First-principles data

ClO3ScSr2 (P4/nmm) by PBEsol -> lowest q = 0 optical phonon frequency ν_opt (minus sign if imaginary) 49.65 cm^-1, average ε_∞ 3.913, n_∞ (orientational average) 1.978, birefringence n_∥ − n_⊥ relative to the optic axis -0.010
BaNb2O6 (C2/m), ε_[001] = -1.6%, uniaxial by evGW0@PBEsol -> calculated minimum direct energy gap 5.921 eV [experiment: unstrained BaNb2O6 (C2221): band gap 3.77 eV (powder, diffuse reflectance)]
HLiSe (P-1), lattice parameters set to InHSe values by rVV10 (remark: without LO-TO splitting) -> highest optical phonon frequency at Γ 4323 cm^-1
PdTiZr (P4/nmm), under biaxial strain of -0.8% in the (001) plane by EAM (force field) (remark: doubtful: it relaxed to a cell whose proportions differ from the given one's by over 8%) -> lowest q = 0 optical phonon frequency ν_opt (minus sign if imaginary) 87.19 cm^-1
Pd4Ag3Au (R-3m) by r²SCAN -> density 12.27 g/cc, mean nearest-neighbour distance 2.829 Å, lattice parameter a 5.657 Å, c-axis lattice parameter 13.86 Å, average nearest-neighbor distance around Ag (CN = 12) 2.829 Å, average nearest-neighbor distance around Au (CN = 12) 2.829 Å
CoGe (P6/mmm) by HISS -> N(E) within ~0.2 eV of E_F 0.204 states/eV per atom
CdHgS2 (R3m), external pressure of 3 GPa by PBEsol (remark: without LO-TO splitting) -> highest optical phonon frequency at Γ 311 cm^-1
In4NP3 (P3m1) by SG4 -> calculated E_g 0.0 eV